Crystal & Space group & System & Theory & Remark & Result & experiment \\
\hline
CsCl-type RhHf & - & - & BEEF-vdW & - & unit cell dimension a 3.278 Å & a = 3.227 Å (experimental value quoted from Pearson's Handbook) \\
Zn2MoO4(TeO3) & P21 & - & HSE06+D3 & D3 may have made this false & ΔE_f -1.55 eV/atom & - \\
cubic SnTiNi₂ & Fm-3m & - & DFT (PBE) & - & ΔE_f -0.43 eV/atom & formation enthalpy -187 kJ/mol (298 K, direct reaction calorimetry) \\
Be2C & Fm-3m & - & OFR2 & - & C33 562 GPa; C44 193 GPa; C66 193 GPa & - \\
monoclinic Sn₂P₂Se₆ & P2₁/c & - & revPBE & it relaxed far from the starting structure & unit cell dimension a 7.022 Å; length of lattice vector b 8.133 Å; c-axis lattice parameter 12.399 Å; lattice parameter β 122.75 deg & a = 6.808, b = 7.682, c = 11.667 Å (single crystal, 293 K, single-crystal X-ray diffraction, on the paper's own axes) \\
B2 ScRu & Pm-3m & - & revTPSS & - & ΔE_f -0.48 eV/atom & formation enthalpy -89 kJ/mol (powder, direct synthesis calorimetry) \\
orthorhombic CdSb & Pbca & - & DFT (PBE) & - & average volume per atom 30.3 A^3/atom & volume 28.46 Å³/atom (diffraction) \\
Li2In2SiSe6 & Cc & - & SCAN & - & average volume per atom 25.7 A^3/atom & volume 25.07 Å³/atom (296 K, diffraction) \\
calcite CaCO₃ & R-3c & r2SCAN-D4 optimized structure & DFT (r2SCAN) & - & ion-clamped dielectric constant 2.63 & electronic permittivity 2.182 (calcite, along c, extrapolated from visible refractive index, refractive index dispersion) \\
Rh2VSn & I4/mmm & - & r²SCAN0 & - & V spin moment 2.04 μB & - \\
hauerite (MnS₂) & - & - & revTPSS & in its own antiferromagnetic order & magnetic moment per atom 0.00 μB per atom & - \\
rhombohedral Sb2Te3 & R-3m & - & revPBE+D3 & - & average volume per atom 30.6 A^3/atom & volume 31.24 Å³/atom (diffraction) \\
orthorhombic IrS₂ & Pnma & - & DFT (LDA) & - & ΔE_f -0.56 eV/atom & formation enthalpy -133.1 kJ/mol, or -0.4598 eV/atom (orthorhombic, 298 K) \\
rock-salt RbI & Fm-3m & - & DFT (PBE) & - & ΔE_f -1.52 eV/atom & formation enthalpy -328 kJ/mol (298 K) \\
livingstonite (HgSb₄S₈) & - & - & MS2 & - & unit cell dimension a 21.895 Å; length of lattice vector b 3.938 Å; c-axis lattice parameter 30.376 Å; lattice parameter β 103.80 deg & - \\
CrB-type PtHf & - & - & vdW-DF-cx & - & ΔE_f -1.13 eV/atom & formation enthalpy -226 kJ/mol (experimental value quoted from Gachon et al.) \\
B1 MgS & - & - & DFT (PBE) & - & highest phonon frequency as q → 0 including the nonanalytic term 389 cm-1; longitudinal-optical (LO) phonon frequency at the Brillouin zone center 389 cm-1 & zone-centre LO phonon 430 cm⁻¹ (NaCl type) \\
cubic Heusler GaMnNi₂ & - & - & LAK & - & Ni spin moment 0.91 μB; Mn spin moment 3.86 μB & ordered moment 0.24 μB (L2_1, for Ni, extrapolated to 0 K, polarised neutron scattering), ordered moment 2.27 μB (for Mn, 230 K, Mn on Mn site) \\
ZrAu2 & I4/mmm & - & DFT (LDA) & - & ΔE_f -0.67 eV/atom & - \\
monoclinic CuO & - & - & LAK & - & calculated min. direct gap 1.13 eV & - \\
spinel Cr₂FeS₄ & Fd-3m & - & optB88-vdW & - & longitudinal sound speed 5.93 km/s; transverse acoustic velocity 3.19 km/s; Debye temperature θ_D 410 K & Debye temperature 250 K (cubic spinel, Moessbauer Debye temperature, Moessbauer spectroscopy) \\
monoclinic In₂Li₂SiS₆ & Cc & - & HSEsol & - & ΔE_f -1.00 eV/atom & - \\
B2 TlBr & - & - & MS2 & - & isotropic shear modulus 10.5 GPa; isotropic modulus of elasticity E 27.7 GPa; aggregate Poisson's ratio 0.315; C11 41.9 GPa; C12 16.4 GPa; C13 16.4 GPa & shear modulus 8.8 GPa, Young's modulus 23 GPa, Poisson's ratio 0.32, C11 37.8 GPa (cubic, single crystal, 293 K), C12 14.58 GPa (cubic, single crystal, 298 K) \\
tetragonal NaBH₄ & P4₂/nmc & - & LAK & in the model cell's axes, which needn't be the real crystal's & C11 49.4 GPa; C12 9.8 GPa; C13 13.6 GPa; C33 51.8 GPa; C44 10.0 GPa; C66 9.0 GPa & - \\
trigonal Na₂SO₃ & P-3 & - & DFT (PBE) & - & ΔE_f -1.66 eV/atom & formation enthalpy -1100.8 kJ/mol (298 K) \\
hexagonal WC & P-6m2 & - & rev-vdW-DF2 & - & C33 957 GPa; C44 308 GPa; C66 237 GPa & C33 972 GPa (single crystal), C44 328 GPa (single crystal, ultrasonic pulse-echo) \\
tetragonal CoSc₂ & I4/mcm & - & hybrid DFT (HSE06) & - & magnetic moment per atom 0.06 μB per atom & - \\
hexagonal Ga₂Y & P6/mmm & - & BEEF-vdW & - & unit cell dimension a 4.246 Å; c-axis lattice parameter 4.090 Å & a = 4.217, c = 4.111 Å (diffraction) \\
C15 Co₂Nb & - & - & revPBE+D3 & - & ΔE_f -0.19 eV/atom & formation enthalpy -13.7 kcal/mol (298 K) \\
InBr & Cmcm & - & BEEF-vdW, with its ensemble's spread & - & ΔE_f -0.78 eV/atom & formation enthalpy -175 kJ/mol (298 K) \\
beta-ThSi₂ & - & - & B3LYP & - & unit cell dimension a 4.164 Å; c-axis lattice parameter 4.221 Å & a = 4.136, c = 4.126 Å (hexagonal) \\
cubic Al₂₀V₂La & Fd-3m & - & DFT (r2SCAN) & - & unit cell dimension a 14.488 Å & a = 14.622 Å (diffraction) \\